Calculated properties

Compound & Symmetry & Case & Theory & Remark & Result & experiment \\
\hline
gallium aluminum nitride GaAlN2 & P3m1 & +2% equibiaxial strain in (0001), other strain components zero & DFT-PBEsol & - & mean nearest-neighbour distance 1.932 angstrom; min. Ga–1NN distance 1.963 angstrom; longest center-to-vertex distance in the Ga coordination polyhedron 1.979 angstrom & - \\
ZrC & P63mc & on the lattice of SnC & DFT-PBEsol & - & mean nearest-neighbour distance 2.171 angstrom; mean distance between the zirconium site and the 4 closest atoms 2.179 angstrom & - \\
indium telluride InTe & I4/mcm & +3% equibiaxial strain in (001), other strain components zero & DFT-PBEsol & - & mean nearest-neighbour distance 3.007 angstrom; min. Te–1NN distance 2.835 angstrom; longest center-to-vertex distance in the Te coordination polyhedron 2.835 angstrom & - \\
Sc2SeTe2 & - & two-dimensional structure, -1.2% in-plane uniaxial strain perpendicular to the shortest lattice vector & DFT-PBEsol & - & mean nearest-neighbour distance 2.757 angstrom; thickness between the outermost atoms 6.680 angstrom; min. Sc–1NN distance 2.606 angstrom; longest center-to-vertex distance in the Sc coordination polyhedron 2.999 angstrom; in-plane lateral strain 0.299 % & - \\
copper thallium oxide CuTlO2 & R-3m & - & DFT-PBE & doubtful & mean nearest-neighbour distance 2.292 angstrom; lattice constant c 15.90 angstrom; mean distance between the copper site and the 6 closest atoms 2.242 angstrom & - \\
Fe-Pt-Ni compound Fe5Pt3Ni2 & P4/mmm & +1.5% [100] uniaxial strain, lateral dimensions fixed & DFT-PBEsol & - & mean nearest-neighbour distance 2.556 angstrom; min. Ni–1NN distance 2.504 angstrom; longest center-to-vertex distance in the Ni coordination polyhedron 2.671 angstrom & - \\
barium lead hafnium oxide BaPbHf2O6 & P4/mmm & +4.5% shear deformation between [110] and [001] & DFT-PBEsol & - & mean nearest-neighbour distance 2.221 angstrom; min. Hf–1NN distance 2.046 angstrom; longest center-to-vertex distance in the Hf coordination polyhedron 2.080 angstrom & - \\
w-InN & - & +3% [0001] uniaxial strain, lateral dimensions fixed & DFT-PBE & - & mean nearest-neighbour distance 2.202 angstrom; min. In–1NN distance 2.202 angstrom; longest center-to-vertex distance in the In coordination polyhedron 2.228 angstrom & - \\
CsCl-type NiMn & - & cell parameters taken from MnZn & DFT-PBEsol & - & mean nearest-neighbour distance 2.547 angstrom; mean distance between the nickel site and the 8 closest atoms 2.547 angstrom & - \\
GeSi5C6 & P3m1 & cell parameters taken from SnSi5C6 & DFT-PBE & - & mean nearest-neighbour distance 1.938 angstrom; mean distance between the germanium site and the 4 closest atoms 1.994 angstrom & - \\
D1a Ni4Mo & - & +1.5% equibiaxial strain in (001), other strain components zero & DFT-PBE & - & mean nearest-neighbour distance 2.559 angstrom; min. Ni–1NN distance 2.559 angstrom; longest center-to-vertex distance in the Ni coordination polyhedron 2.602 angstrom & - \\
lead silicide Pb3Si5 & Amm2 & cell parameters taken from Sn3Si5 & DFT-PBEsol & - & mean nearest-neighbour distance 2.447 angstrom; mean distance between the lead site and the 4 closest atoms 2.656 angstrom & - \\
Ga2PSb & P-4m2 & on the lattice of Ga2AsSb & DFT-PBEsol & - & mean nearest-neighbour distance 2.512 angstrom; mean distance between the phosphorus site and the 4 closest atoms 2.468 angstrom & - \\
Si2CGe & Cm & +2.4% shear deformation between [010] and [001] & DFT-PBEsol & - & mean nearest-neighbour distance 2.024 angstrom; min. C–1NN distance 1.904 angstrom; longest center-to-vertex distance in the C coordination polyhedron 1.999 angstrom & - \\
ScYB2O6 & R-3 & +3% equibiaxial strain in (0001), other strain components zero & DFT-PBE & - & mean nearest-neighbour distance 1.575 angstrom; min. Sc–1NN distance 2.187 angstrom; longest center-to-vertex distance in the Sc coordination polyhedron 2.187 angstrom & - \\
Zr4S4Te3Se & - & sheet, on the lattice of Sn4S4Te3Se & DFT (LDA) & - & mean nearest-neighbour distance 2.623 angstrom; thickness between the outermost atoms 3.185 angstrom; mean distance between the zirconium site and the 6 closest atoms 2.678 angstrom & - \\
AgCu5Sn2 & Pm & +3% biaxial strain in the (100) plane, other dimensions held & DFT-PBEsol & - & mean nearest-neighbour distance 2.652 angstrom; min. Sn–1NN distance 2.694 angstrom; longest center-to-vertex distance in the Sn coordination polyhedron 3.099 angstrom & - \\
thallium bismuth oxide TlBiO3 & Pbcm & cell parameters taken from TlVO3 & DFT-PBEsol & - & mean nearest-neighbour distance 2.107 angstrom; mean distance between the bismuth site and the 4 closest atoms 2.257 angstrom & - \\
lanthanum manganese germanide LaMn2Ge2 & I4/mmm & +1.12% shear deformation between [001] and [100] & DFT-PBE & - & mean nearest-neighbour distance 2.590 angstrom; min. La–1NN distance 3.187 angstrom; longest center-to-vertex distance in the La coordination polyhedron 3.466 angstrom & - \\
Ga2BAs3 & P3m1 & +2% biaxial strain in the (0001) plane, other dimensions held & DFT-PBE & - & mean nearest-neighbour distance 2.317 angstrom; min. As–1NN distance 2.087 angstrom; longest center-to-vertex distance in the As coordination polyhedron 2.505 angstrom & - \\
Ni6BAs2 & P-62m & cell parameters taken from Ni6BSi2 & DFT-PBEsol & - & mean nearest-neighbour distance 2.204 angstrom; mean distance between the arsenic site and the 9 closest atoms 2.356 angstrom & - \\
praseodymium cadmium titanium oxide Pr2CdTiO6 & Fm-3m & cell parameters taken from Pr2CoTiO6 & DFT-PBEsol & - & mean nearest-neighbour distance 2.004 angstrom; mean distance between the cadmium site and the 6 closest atoms 1.987 angstrom & - \\
strontium copper arsenide SrCu4As2 & R-3m & -3% equibiaxial strain in (0001), other strain components zero & DFT-r2SCAN & - & mean nearest-neighbour distance 2.501 angstrom; min. As–1NN distance 2.390 angstrom; longest center-to-vertex distance in the As coordination polyhedron 3.073 angstrom & - \\
HfGeO4 & I41md & on the lattice of HfTiO4 & DFT-PBE & - & mean nearest-neighbour distance 1.949 angstrom; mean distance between the germanium site and the 6 closest atoms 1.980 angstrom & - \\
Li-Ir-In compound LiIrIn2 & Fm-3m & - & DFT-PBEsol & - & mean nearest-neighbour distance 2.788 angstrom; cell parameter a 6.439 angstrom; mean distance between the indium site and the 8 closest atoms 2.788 angstrom & a = 6.464 Å (diffraction) \\
calcium titanium lead oxide Ca2TiPbO6 & P4/mmm & cell parameters taken from Sr2TiPbO6 & DFT-PBEsol & - & mean nearest-neighbour distance 2.127 angstrom; mean distance between the calcium site and the 12 closest atoms 2.881 angstrom & - \\
SnSi5Ge6 & Pmm2 & -1.5% [100] uniaxial strain, lateral dimensions fixed & DFT-PBEsol & - & mean nearest-neighbour distance 2.402 angstrom; min. Ge–1NN distance 2.377 angstrom; longest center-to-vertex distance in the Ge coordination polyhedron 2.602 angstrom & - \\
Sr-Pb compound SrPb & Cmcm & +2% [100] uniaxial strain, lateral dimensions fixed & DFT-PBEsol & - & mean nearest-neighbour distance 3.265 angstrom; min. Sr–1NN distance 3.436 angstrom; longest center-to-vertex distance in the Sr coordination polyhedron 3.988 angstrom & - \\
tin oxide SnO & Pmn2_1 & -3% equibiaxial strain in (010), other strain components zero & r2SCAN+rVV10 & - & mean nearest-neighbour distance 2.118 angstrom; min. Sn–1NN distance 2.118 angstrom; longest center-to-vertex distance in the Sn coordination polyhedron 2.125 angstrom & - \\
HgSr2B2O6 & R-3m & -3% equibiaxial strain in (0001), other strain components zero & DFT-r2SCAN & - & mean nearest-neighbour distance 1.681 angstrom; min. B–1NN distance 1.370 angstrom; longest center-to-vertex distance in the B coordination polyhedron 1.370 angstrom & - \\
La8Te & P-62m & +4.5% shear strain between [11-20] and [1-100] & DFT-PBEsol & - & mean nearest-neighbour distance 3.361 angstrom; min. Te–1NN distance 3.213 angstrom; longest center-to-vertex distance in the Te coordination polyhedron 3.828 angstrom & - \\
β-AlLi & Fd-3m & +1.5% equibiaxial strain in (001), other strain components zero & DFT-PBEsol & - & mean nearest-neighbour distance 2.764 angstrom; min. Li–1NN distance 2.764 angstrom; longest center-to-vertex distance in the Li coordination polyhedron 2.764 angstrom & - \\